DFT results

compound, space group, case, measured, functional, remark, result
TaMoS3Se, P3m1, "neutral Mo-on-Ta antisite defect (Mo(Ta)), 24-atom simulation cell", -, rev-vdW-DF2, -, average nearest-neighbor outward relaxation at the defect site -0.028 Å; largest host-atom relaxation distance 0.030 Å
GeSi5, P2/m, "Al replacing Ge (Al(Ge)), substitution level 1/4", -, GGA-PBE, -, a-axis lattice constant 6.775 Å; unit-cell edge length b 3.892 Å; c lattice constant 9.617 Å; average distance from the impurity site to the 4 nearest atoms 2.444 Å; change in average atomic volume 0.549 %
AlIn5P2As3Sb, P1, -, -, PET-MAD-S 1.6 (machine-learned potential), -, atomic volume 27.5 Å³/atom
RuNiSi2, P4/mmm, -, -, r²SCAN, -, "near-Fermi-level density of states (DOS, window half-width ≈ 0.2 eV) 0.294 states/eV per atom; ⟨v_F⟩ 5.190 10⁵ m/s"
CaMgF4 (010) surface, Cmmm, 14.3 Å thick film, -, GGA-PBE, -, calculated energy gap 5.80 eV
MgCd3ZnTe5, R3m, "(11-20) surface, 4.5 Å film", -, LAK, -, calculated minimum direct energy gap 2.548 eV
3R-TaS2, R3m, "atomically thin sheet, thickness of 3 layers", TaS2 (P63/mmc): work function 5.6 eV, r²SCAN, -, work function 6.09 eV
AlGaSe2, -, sheet, -, PBE0@PBE, doubtful, valence band maximum below the vacuum level 6.63 eV
GeSi2N4 (010) surface, P2_1/m, 7.4 Å thick film, -, PBE0@PBE, -, calculated minimum direct energy gap 3.106 eV
KO3Cl, -, "(010)-oriented film, ≈8-Å-thick layer", -, DFT-LDA, -, EA 1.97 eV
WMoSe3Te, Pmn2_1, -, -, PBE+D3(BJ), -, calculated energy gap 0.70 eV
NiAl (10-11) surface, P6/mmm, 10.5 Å thick film, -, DFT-LDA, -, mean distance to the closest neighbouring atom 2.364 Å; slab thickness between the outermost nuclei 10.38 Å; shortest interatomic distance 2.318 Å
Mg2CdZnO4, P3m1, "(11-20) surface, 8.3 Å film", -, r²SCAN, -, EA 3.71 eV
HfZrTi2Se8, Pmm2, "Nb replacing Ti (Nb(Ti)) (site 1 of 2), substitution level 1/4", -, r²SCAN, doubtful: it includes the strain energy of another functional's geometry, substitution energy E_sub 1.47 eV
Sn3Se2S4, P-1, "atomically thin sheet, 1L", -, HSE06@PBE, -, calculated minimum direct energy gap 2.296 eV
Ta2Mo2CN, I-4m2, -, -, r²SCAN, -, "near-Fermi-level density of states (DOS, window half-width ≈ 0.2 eV) 0.437 states/eV per atom"